Simulation summary

- AsTe2I (Pmma, no. 51), at the lattice parameters of AuTe2I: GGA-PBEsol theoretical VBM–CBM gap 0.0 eV
- Sn5SeTe4 (I4/mmm, no. 139): r²SCAN heat of formation -0.3 eV/atom
- Ga3AlSb4 (Pmm2, no. 25), +1.5% uniaxial deformation along [010]: PET-MAD-S 1.6+D3(BJ) (machine-learned potential) average volume per atom 29 Å³ per atom
- Co3N4 (Fd-3m, no. 227): DFT-LDA average volume per atom 8 Å³ per atom
- ZnCd3O4 (I4mm, no. 107): r2SCAN+rVV10 theoretical VBM–CBM gap 0.0 eV; vs measured: ZnCd3O4 (alloy, Fm-3m): optical gap = 2.8 eV
- HfZrN2 (P-6m2, no. 187): r²SCAN (remark: doubtful: it includes the strain energy of another functional's geometry) heat of formation -1.6 eV/atom
- RuIrSi4 (R-3m, no. 166): GGA-PBE heat of formation -0.4 eV/atom
- Y2OTe2 (P-6m2): GGA-PBE average volume per atom 28 Å³ per atom